DFT results

calcium telluride (Pm-3m, No. 221)
functional: HSE06
calculated minimum vertical gap between the valence and conduction bands: 0.37 eV
calculated band-gap energy (incl. SOC): 0.36 eV
observed: CaTe (Fm-3m): optical gap = 4.1 eV

černýite (CCdTS)
functional: HSE06
calculated minimum vertical gap between the valence and conduction bands: 1.09 eV
observed: band gap = 1.39 eV (tetragonal)

SrCuP (P63/mmc)
functional: HSE06
calculated minimum vertical gap between the valence and conduction bands: 1.22 eV
calculated density: 4.82 g/cm3
energy above the convex hull of competing phases: -155 meV atom⁻¹

CaTe3O8 (C2/c)
functional: HSE06
calculated minimum vertical gap between the valence and conduction bands: 3.77 eV

Li$_5$TiP$_3$ (C2/c, No. 15)
functional: HSE06
calculated minimum vertical gap between the valence and conduction bands: 1.53 eV
calculated density: 1.97 g/cm3
energy above the convex hull of competing phases: 27 meV atom⁻¹

Y$_3$Au$_3$Sb$_4$ (I-43d, No. 220)
functional: HSE06
calculated minimum vertical gap between the valence and conduction bands: 1.11 eV

DyFeO3 (Pnma)
functional: r2SCAN
remark: 4f levels left out
calculated minimum vertical gap between the valence and conduction bands: 1.64 eV
observed: DyFeO3 (Pnma): band gap = 2.1 eV (nanostructure)

Ge3TeSe2 (Cm)
functional: HSE06
calculated minimum vertical gap between the valence and conduction bands: 0.66 eV
calculated band-gap energy (incl. SOC): 0.57 eV

GaSiTe (P-3m1)
functional: HSE06
calculated minimum vertical gap between the valence and conduction bands: 2.00 eV
calculated band-gap energy (incl. SOC): 1.62 eV

Sr$_2$Sc$_2$(B$_2$O$_5$)(BO$_3$)$_2$ (P-1, No. 2)
functional: HSE06
calculated minimum vertical gap between the valence and conduction bands: 6.51 eV
calculated band-gap energy (incl. SOC): 6.47 eV

Sc$_4$Ga$_2$O$_9$ (P2$_1$/c, No. 14)
functional: HSE06
calculated minimum vertical gap between the valence and conduction bands: 5.50 eV
calculated band-gap energy (incl. SOC): 5.50 eV

InAsTe3 (P21/m)
functional: HSE06
calculated minimum vertical gap between the valence and conduction bands: 0.48 eV
calculated band-gap energy (incl. SOC): 0.14 eV